1. monoclinic Hf₂S₃Te (space group C2/m), +1% uniaxial strain along [010]: r2SCAN+D3(BJ) lattice parameter a 25.18 Å, unit cell dimension b 3.742 Å, c-axis length 6.380 Å, theoretical density 6.545 g/cc, avg. NN distance rNN 2.585 Å, minimum first-shell distance around Hf 2.523 Å
2. tetragonal Ti₃Ni₄ (space group I4/mmm): PBEsol B0 166 GPa
3. monoclinic FePSe (space group P2₁/c), +1.5% uniaxial strain along [001]: PBEsol E_strain 3.252 meV per atom, tension-positive uniaxial stress 5.021 GPa
4. orthorhombic Cr₃C₂ (space group Cmcm): HSE12 mean atomic volume 8 A^3/atom; vs expt.: Cr3C2 (Pnma): volume = 8.98 Å³/atom (diffraction)
5. Sc4GeTe3 (space group Pm-3m), Immm order with 50% unlike pairs: r2SCAN electronic density of states near the Fermi level (within about 0.4 eV) 0.476 states/eV per atom, total energy with respect to the Cmmm-ordered phase 75.56 meV per atom
6. triclinic Mg₂CuInSe₄ (space group P1), P1 order with 50% unlike pairs: PBEsol E_f -0.8 eV/atom
7. tetragonal MgPbHg₂Te₄ (space group I4̄2m): HSE06 average electron effective mass 0.23 m_0
8. hexagonal Ti₄GeC₂Se (space group P6̄m2): r2SCAN computed energy band gap 0.0 eV
9. tetragonal Pd₈Al (space group I4/mmm): PBEsol+DMFT largest paramagnetic-state d-shell local moment at long times 0.075 Bohr magnetons, largest instantaneous d-shell moment m_inst 0.701 Bohr magnetons, QP mass enhancement 1.146
10. MgHfNi4 (space group F-43m): r2SCAN B0 172 GPa
11. tetragonal FeBiO₄ (space group I4₁/a), at 6 GPa: HSE06 (remark: doubtful: the run may have ended in a false, metastable or unconverged electronic or spin state) magnetic moment per atom 0.5 μB per atom
12. hexagonal Ru₃GaGe₂ (space group P6₃/mmc): HSEsol electronic density of states near the Fermi level (within about 0.4 eV) 0.695 states/eV per atom
13. tetragonal ZrPt₅Co₂ (space group I4/mmm), no spin: HSE12s (remark: doubtful: it includes the strain energy of another functional's geometry) energy difference ΔE relative to the calculation started from ferromagnetic (FM) order 2944 meV per Co atom
14. Pd5Ag2Bi (space group I4/mmm): PET-MAD-S 1.6 (machine-learned potential) (remark: without LO-TO splitting) highest-frequency Γ mode without LO–TO splitting 181 cm-1
15. tetragonal LuMn₂Ge₂ (space group I4/mmm): PBEsol+SOC electronic density of states near the Fermi level (within about 0.2 eV) 0.690 states/eV per atom, maximum local spin moment 2.374 Bohr magnetons, largest magnitude of the atomic orbital moment μL 0.014 Bohr magnetons; vs expt.: ordered moment = 2.32 μB (polycrystal, for Mn, 2 K, neutron powder diffraction)
16. tetragonal W₃MoCu₂Al₁₀ (space group P4/mmm), +1% biaxial strain in the (001) plane, other dimensions held: HSE06 computed energy band gap 0.0 eV